{"compound": "Y3C (yttrium carbide)", "space_group": "R-3m, rhombohedral", "method": "r2SCAN", "formation energy per atom [eV/atom]": -0.26}
{"compound": "intermetallic Ni2PdZn8", "space_group": "Cmmm, orthorhombic", "method": "r2SCAN", "nearest-neighbour Ni–Zn distance [Å]": 2.34, "nearest-neighbour Zn–Zn distance [Å]": 2.48, "nearest-neighbour Pd–Zn distance [Å]": 2.51}
{"compound": "Y2CoMnO6 (yttrium cobalt manganese oxide)", "space_group": "P21/c, monoclinic", "method": "r2SCAN+U", "principal EFG component Vzz at the Y site [×10²¹ V/m²]": -7.26, "yttrium electric field gradient (EFG) asymmetry parameter": 0.39, "principal EFG component Vzz at the Co site [×10²¹ V/m²]": 10.8, "cobalt electric field gradient (EFG) asymmetry parameter": 0.30, "size of the Co NMR quadrupolar coupling CQ [MHz]": 110, "frequency of the uppermost Co NQR line [MHz]": 23.3}
{"compound": "NiCu", "space_group": "Pmmn", "method": "r2SCAN", "calculated band-gap energy [eV]": 0.00}
{"compound": "ScAuGe", "space_group": "P-6m2", "method": "r2SCAN", "volume [Å³ per atom]": 18.6, "experimental value": "ScAuGe (P63mc): volume 18.34 Å³/atom (diffraction)"}
{"compound": "SnTe (tin telluride)", "space_group": "P63/mmc, hexagonal", "method": "HSE06", "bandgap calculated with spin–orbit coupling (SOC) [eV]": 0.00, "experimental value": "SnTe (phase not stated): band gap 0.3 eV (4.2 K, direct, band order inverted at L)"}
{"compound": "intermetallic HfAu2Zn3", "space_group": "P6/mmm, hexagonal", "method": "r2SCAN", "plasma frequency [eV]": 4.73, "rms electron group velocity at EF [×10⁵ m/s]": 6.71, "ρλ [×10⁻¹⁶ Ω m²]": 16.4, "lowest plasma frequency ωp [eV]": 3.86, "largest principal plasma frequency [eV]": 6.11, "ρ0λ along the best axis [×10⁻¹⁶ Ω m²]": 11.7}
{"compound": "Tb2Ni2Zn", "space_group": "Immm", "method": "r2SCAN", "real part of the dielectric constant at a wavelength of 633 nm": 0.04, "dielectric loss factor ε″ at 633 nm wavelength": 21}
{"compound": "LaTaN3 (lanthanum tantalum nitride)", "space_group": "C2/m, monoclinic", "method": "r2SCAN", "size of the Ta NMR quadrupolar coupling CQ [MHz]": 972, "frequency of the uppermost Ta NQR line [MHz]": 206}
{"compound": "ZnCoF6 (zinc cobalt fluoride)", "space_group": "R-3, rhombohedral", "method": "r2SCAN+U", "size of the Co NMR quadrupolar coupling CQ [MHz]": 142, "frequency of the uppermost Co NQR line [MHz]": 30.4, "principal EFG component Vzz at the F site [×10²¹ V/m²]": 20.0, "fluorine electric field gradient (EFG) asymmetry parameter": 0.12}
{"compound": "Li2MnP2O7", "space_group": "P21/c, monoclinic", "method": "r2SCAN+U", "Curie–Weiss θ [K]": -0.40}
{"compound": "BaAgTeBr", "space_group": "P4/nmm, tetragonal", "method": "r2SCAN+rVV10", "energy above the ground-state hull [meV/atom]": 44, "E_coh per atom [eV/atom]": 3.83, "crystallographic density Dx [g/cc]": 6.23, "ΔEf with SOC [eV/atom]": -1.482}
{"compound": "CsZnBe2F8 (cesium zinc beryllium fluoride)", "space_group": "R-3, rhombohedral", "method": "r2SCAN", "formation energy per atom [eV/atom]": -2.90}
{"compound": "CaGe2", "space_group": "P-3m1", "method": "r2SCAN", "ε2^inter(3 eV)": 22, "ε2^inter(5 eV)": 8.4}
{"compound": "Cu7Mn11O24 (copper manganese oxide)", "space_group": "C2/m, monoclinic", "method": "r2SCAN+U", "formation energy per atom [eV/atom]": -1.58}
{"compound": "intermetallic Ti3CoNi2", "space_group": "P4/mmm, tetragonal", "method": "r2SCAN", "average Ti Bader charge [e]": 1.31, "average Co Bader charge [e]": -1.26, "average Ni Bader charge [e]": -1.34}
{"compound": "SrAgTeF", "space_group": "P4/nmm, tetragonal", "method": "r2SCAN", "band-gap shift per unit pressure [meV/GPa]": 65.2, "calculated band gap volume deformation potential [eV]": -3.31, "calculated direct band gap deformation potential ∂Eg,dir/∂ln V [eV]": -3.31, "bulk modulus B [GPa]": 50.8}
{"compound": "intermetallic Ti2Rh3Sn2", "space_group": "R3m, rhombohedral", "method": "r2SCAN", "titanium 3d occupation number per atom": 2.7, "Ti 3d-band center vs. EF (occupied states) [eV]": -2.51, "rhodium 4d occupation number per atom": 8.4, "Rh 4d-band center vs. EF (occupied states) [eV]": -3.39, "tin 5s occupation number per atom": 1.3, "Sn 5s-band center vs. EF (occupied states) [eV]": -8.68}
{"compound": "CaTeO4", "space_group": "I41/a", "method": "r2SCAN", "in-plane (ab) hole effective mass [mₑ]": 4.8, "mh* along c [mₑ]": 22}
{"compound": "intermetallic Y4Ru3Rh", "space_group": "Pmmm, orthorhombic", "system": "99Ru Mössbauer spectrum", "method": "r2SCAN", "average Mössbauer isomer shift (IS) referenced to ruthenium metal [mm/s]": -0.21}
{"compound": "Hf4AlC3", "space_group": "P63/mmc", "method": "r2SCAN", "ε2^inter(0.5 eV)": 38, "ε2^inter(0.75 eV)": 27, "ε2^inter(1 eV)": 18, "ε2^inter(1.25 eV)": 20, "ε2^inter(1.5 eV)": 19, "ε2^inter(2 eV)": 21}
{"compound": "La3FeSb (lanthanum iron antimonide)", "space_group": "Pm-3m, cubic", "method": "r2SCAN+rVV10", "mean La Bader volume [Å^3]": 25.2, "mean Fe Bader volume [Å^3]": 17.6, "mean Sb Bader volume [Å^3]": 46.7}
{"compound": "intermetallic CuAgGa4", "space_group": "P4/mmm, tetragonal", "method": "r2SCAN", "volume [Å³ per atom]": 17.5}
{"compound": "CsGaSnTe3 (cesium gallium tin telluride)", "space_group": "Cmcm, orthorhombic", "method": "r2SCAN+rVV10", "principal EFG component Vzz at the Cs site [×10²¹ V/m²]": 3.31, "cesium electric field gradient (EFG) asymmetry parameter": 0.17, "size of the Cs NMR quadrupolar coupling CQ [MHz]": 0.274, "frequency of the uppermost Cs NQR line [MHz]": 0.059, "principal EFG component Vzz at the Ga site [×10²¹ V/m²]": -5.28, "gallium electric field gradient (EFG) asymmetry parameter": 0.40}